{"compound": "ZrCuSn", "space_group": "P-6m2", "method": "SevenNet-0 (machine-learned potential)", "average volume per atom [Å³ per atom]": 19.5}
{"compound": "HfIr₃", "space_group": "Pm3̄m, #221", "expt.": "volume 15.23 Å³/atom (diffraction)", "method": "SOGGA", "average volume per atom [Å³ per atom]": 14.9}
{"compound": "indium monoantimonide", "system": "uniaxial strain ε = +3.6% along [110]", "expt.": "unstrained InSb (F-43m): volume 33.98 Å³/atom (diffraction)", "method": "r²SCAN", "average volume per atom [Å³ per atom]": 35.8}
{"compound": "Ca₂Al₃", "space_group": "Fdd2, #43", "method": "GGA-PBEsol", "average volume per atom [Å³ per atom]": 23.8}
{"compound": "Sc₂NS", "space_group": "R3m, #160", "method": "r2SCAN+SOC", "average volume per atom [Å³ per atom]": 14.4}
{"compound": "Rb₂PBr₅", "space_group": "I4mm, #107", "method": "HSE06", "average volume per atom [Å³ per atom]": 37.0}
{"compound": "FePt₂Cd", "space_group": "P4/mmm, #123", "method": "HISS", "average volume per atom [Å³ per atom]": 15.8}
{"compound": "Sr₂IrRhIn₄", "space_group": "Amm2, #38", "method": "r²SCAN", "average volume per atom [Å³ per atom]": 24.2}
{"compound": "Ti₃NbC₄", "space_group": "R3̄m, #166", "method": "HSE12+SOC", "average volume per atom [Å³ per atom]": 10.2}
{"compound": "Sr₂AsBr", "space_group": "R3̄m, #166", "system": "(0001) in-plane biaxial strain of +2.4%", "method": "TPSS", "average volume per atom [Å³ per atom]": 34.7}
{"compound": "Ga2At3", "space_group": "I41/amd", "system": "+1.5% biaxial strain in the (110) plane", "method": "GGA-PBEsol", "average volume per atom [Å³ per atom]": 35.3}
{"compound": "SrPt₃Al₂", "space_group": "P6/mmm, #191", "expt.": "volume 18.02 Å³/atom (293 K, diffraction)", "method": "mBEEF", "average volume per atom [Å³ per atom]": 17.8}
{"compound": "alpha-calcium difluoride", "expt.": "volume 13.59 Å³/atom (298 K, diffraction)", "method": "BEEF-vdW", "average volume per atom [Å³ per atom]": 14.4}
{"compound": "Mg4GeSe5", "space_group": "I4/m", "method": "HSEsol", "average volume per atom [Å³ per atom]": 20.4}
{"compound": "AuCu₅Ga₂", "space_group": "I4/mmm, #139", "method": "r²SCAN", "average volume per atom [Å³ per atom]": 13.1}
{"compound": "L12 Pt₃Ag", "space_group": "Pm3̄m, #221", "expt.": "volume 14.83 Å³/atom (diffraction)", "method": "HSE06", "average volume per atom [Å³ per atom]": 15.5}
{"compound": "GaAl₄As₄Bi", "space_group": "I4̄m2, #119", "method": "mBEEF", "average volume per atom [Å³ per atom]": 24.5}
{"compound": "Ba3V2O8", "space_group": "R-3m", "system": "-1.5% uniaxial strain along [1-100]", "expt.": "unstrained Ba3V2O8 (R-3m): volume 15.70 Å³/atom (diffraction)", "method": "r²SCAN", "average volume per atom [Å³ per atom]": 15.8}
{"compound": "KNbS₂", "space_group": "P6₃/mmc, #194", "expt.": "volume 19.65 Å³/atom (diffraction)", "method": "GGA-PBEsol", "average volume per atom [Å³ per atom]": 19.5}
{"compound": "ordered ZnSe₀.₅S₀.₂₅Te₀.₂₅", "space_group": "Pm, #6", "method": "r²SCAN", "average volume per atom [Å³ per atom]": 23.3}
{"compound": "ordered CdSe₀.₅Te₀.₅", "space_group": "P3m1, #156", "method": "HISS+SOC", "average volume per atom [Å³ per atom]": 31.5}
{"compound": "TiNbCN", "space_group": "Pmma, #51", "method": "GGA-PBEsol", "average volume per atom [Å³ per atom]": 10.2}
{"compound": "SrAuP", "space_group": "P6̄m2, #187", "method": "SevenNet-l3i5 (machine-learned potential)", "average volume per atom [Å³ per atom]": 23.9}
{"compound": "TlMgZnBO₃Br₂", "space_group": "R3, #146", "method": "PBE0", "average volume per atom [Å³ per atom]": 23.6}